| crystal | symmetry | system | method | remark | result | observed |
|---|---|---|---|---|---|---|
| trigonal Cs3NaMo2O8 | P-3m1 | neutral cesium monovacancy (VCs) (6-fold site), 28-atom cell | HSE06 hybrid DFT | doubtful: the run may have ended in a false, metastable or unconverged electronic or spin state | calculated widest gap in the density of states around E_F 4.284 eV; largest single-site spin moment (m_max) 0.323 μ_B | - |
| hexagonal Zn2Mo3O8 | P6_3mc | - | r2SCAN meta-GGA | doubtful: this method may have relaxed the cell to another structure than the given one | calculated widest gap in the density of states around E_F 0.879 eV; calculated occupied-unoccupied gap 0.879 eV | band gap 1.75 eV (polar hexagonal A2Mo3O8 (kamiokite type), single crystal, optical transmittance) |
| WMoS2Te2 | - | selenium-on-sulfur substitution (SeS) (next to 1 Mo and 2 W) in a sheet, 1 in 12 | HSE06 hybrid DFT | - | calculated widest gap in the density of states around E_F 1.594 eV; calculated occupied-unoccupied gap 1.594 eV | - |
| RbScIn2Cl6 | R3 | neutral Sc-on-In antisite (site 2 of 2), 40-atom cell | HSE06 hybrid DFT | - | calculated widest gap in the density of states around E_F 3.049 eV; calculated occupied-unoccupied gap 0.000 eV; net magnetic moment of the simulation cell (spin only) 2 μ_B; largest single-site spin moment (m_max) 0.553 μ_B | - |
| monoclinic Mg2CdZn3O6 | Pm | neutral zinc monovacancy (VZn) (site 3 of 3), 24-atom cell | DD-RSH-CAM | doubtful | calculated widest gap in the density of states around E_F 1.753 eV | - |
| rhombohedral Mg2STe | R3m | neutral magnesium monovacancy (VMg) (next to 1 S and 3 Te), 64-atom cell | HSE06 hybrid DFT | - | calculated widest gap in the density of states around E_F 1.478 eV; calculated occupied-unoccupied gap 0.737 eV; net magnetic moment of the simulation cell (spin only) 2 μ_B; largest single-site spin moment (m_max) 0.395 μ_B | - |
| orthorhombic CaSn2S4 | Ama2 | neutral sulfur monovacancy (VS) (2-fold site), 28-atom cell | r2SCAN+SOC | - | calculated widest gap in the density of states around E_F 1.549 eV; calculated occupied-unoccupied gap 1.549 eV | - |
| stannite-type Ag2ZnSnS4 | - | vanadium-on-tin substitution, 1 in 4 | B3LYP | - | calculated widest gap in the density of states around E_F 1.765 eV; calculated occupied-unoccupied gap 1.765 eV; net magnetic moment of the simulation cell (spin only) 1 μ_B; largest single-site spin moment (m_max) 1.049 μ_B | - |
| chalcopyrite MgSiP2 | I-42d | niobium-on-magnesium substitution (NbMg), 1 in 10 | HSE06 hybrid DFT | - | calculated widest gap in the density of states around E_F 0.896 eV; calculated occupied-unoccupied gap 0.346 eV; net magnetic moment of the simulation cell (spin only) 1 μ_B; largest single-site spin moment (m_max) 0.636 μ_B | undoped MgSiP2 (chalcopyrite, I-42d): band gap 2.34 eV (UV-vis-NIR transmittance) |
| monoclinic HfGe2SiO8 | C2/m | antimony-on-germanium substitution (SbGe), 1 in 4 | DFT-LDA | - | calculated widest gap in the density of states around E_F 1.201 eV; calculated occupied-unoccupied gap 0.000 eV | - |
| hexagonal W3MoS2Se6 | P-6m2 | neutral selenium monovacancy (VSe) (site 2 of 3), 36-atom cell | rVV10 | doubtful | calculated widest gap in the density of states around E_F 0.218 eV | - |
| tetragonal Ba2CuWO6 | I4/mmm | - | HSE06 hybrid DFT | doubtful: a hybrid seldom loses a moment, so this one has probably kept a false state from its start | calculated widest gap in the density of states around E_F 2.039 eV; calculated occupied-unoccupied gap 0.000 eV; largest single-site spin moment (m_max) 0.000 μ_B | - |
| double perovskite MgLa2GeO6 | - | platinum-on-germanium substitution (PtGe), 1 in 4 | DFT-LDA | - | calculated widest gap in the density of states around E_F 3.124 eV; calculated occupied-unoccupied gap 3.124 eV | - |
| trigonal HfPtS2Se2 | P-3m1 | - | HSEsol | - | calculated widest gap in the density of states around E_F 0.900 eV; calculated occupied-unoccupied gap 0.900 eV | - |
| zinc-blende BeSe | - | rhodium-on-beryllium substitution (RhBe), 1 in 27 | HISS | doubtful | calculated widest gap in the density of states around E_F 2.063 eV | undoped BeSe (F-43m): band gap 4.2 eV |
| Li3VF6 | C2/c | neutral Li vacancy (site 5 of 5), 60-atom cell | DFT (PBEsol) | doubtful | calculated widest gap in the density of states around E_F 0.849 eV | - |
| tetragonal MgAl2O4 | I4_1/amd | tungsten-on-magnesium substitution (WMg), 1 in 4 | HSE06 hybrid DFT | - | calculated widest gap in the density of states around E_F 3.622 eV; calculated occupied-unoccupied gap 0.000 eV; net magnetic moment of the simulation cell (spin only) 4 μ_B; largest single-site spin moment (m_max) 2.799 μ_B | - |
| rhombohedral Na2PbMnCl6 | R3 | neutral sodium monovacancy (VNa) (site 1 of 2), 30-atom cell | DFT (PBEsol) | - | calculated widest gap in the density of states around E_F 0.665 eV; calculated occupied-unoccupied gap 0.000 eV | - |
| monoclinic CsAgSiAs2 | C2/m | neutral arsenic monovacancy (VAs), 30-atom cell | DFT-LDA | - | calculated widest gap in the density of states around E_F 0.397 eV; calculated occupied-unoccupied gap 0.000 eV | - |
| triclinic Rb2AgPS4 | P-1 | neutral sulfur monovacancy (VS) (site 2 of 4), 32-atom cell | DD-r2SCANH | - | calculated widest gap in the density of states around E_F 4.257 eV; calculated occupied-unoccupied gap 4.257 eV | undoped Rb2AgPS4 (P-1): band gap 2.6 eV (298 K, diffuse reflectance) |
| orthorhombic Cs2Mn3Se4 | Ibam | neutral manganese monovacancy (VMn) (site 1 of 2), 36-atom cell | HISS | not the ground state | calculated widest gap in the density of states around E_F 2.591 eV; net magnetic moment of the simulation cell (spin only) 53 μ_B; largest single-site spin moment (m_max) 4.613 μ_B | - |
| Si2CN4 | Aea2 | Ni substituting for C, 25% Ni | HISS | - | calculated widest gap in the density of states around E_F 3.131 eV; calculated occupied-unoccupied gap 2.880 eV | - |
| AgZn3InS5 | P1 | - | DFT-LDA | - | calculated widest gap in the density of states around E_F 1.236 eV; calculated occupied-unoccupied gap 1.236 eV | - |
| monoclinic Ba2ZnO3 | C2/c | ruthenium-on-zinc substitution (RuZn), 1 in 4 | HSE06 hybrid DFT | - | calculated widest gap in the density of states around E_F 1.930 eV; calculated occupied-unoccupied gap 1.930 eV | - |
| trigonal SnPtS4 | P-3m1 | - | HSE06+D3(BJ) | - | calculated widest gap in the density of states around E_F 1.164 eV; calculated occupied-unoccupied gap 1.164 eV | - |
| YInO3 | P63cm | - | HSE06 hybrid DFT | - | calculated widest gap in the density of states around E_F 3.595 eV; calculated occupied-unoccupied gap 3.595 eV | band gap 3.8 eV (powder, diffuse reflectance edge) |
| triclinic K4Sc2In2PO7 | P1 | middle pair | DFT (PBEsol) | - | calculated widest gap in the density of states around E_F 1.465 eV; calculated occupied-unoccupied gap 1.465 eV | - |
| monoclinic KNaIn2I4 | P2/m | - | HSE06 hybrid DFT | - | calculated widest gap in the density of states around E_F 2.950 eV; calculated occupied-unoccupied gap 2.950 eV | - |
| rhombohedral BeTe | R-3m | bismuth-on-tellurium substitution (BiTe), 1 in 26 | HSE06+D3(BJ) | - | calculated widest gap in the density of states around E_F 2.132 eV; calculated occupied-unoccupied gap 0.000 eV | undoped BeTe (F-43m): band gap 2.8 eV |
| trigonal Sn2PtSe6 | P-31m | phosphorus-on-selenium substitution (PSe), 1 in 18 | DFT-LDA | doubtful: the moment doesn't fit the electron count, so bands are partly filled on this k-mesh | calculated widest gap in the density of states around E_F 0.411 eV; calculated occupied-unoccupied gap 0.000 eV | - |
| Pb2HfTiO6 | Cm | neutral O vacancy (site 4 of 4), 30-atom cell | PBEsol0 | doubtful | calculated widest gap in the density of states around E_F 2.217 eV | - |
| HfSn3S6Se2 | C2/m | - | DD-r2SCANH | - | calculated widest gap in the density of states around E_F 1.420 eV; calculated occupied-unoccupied gap 1.420 eV | - |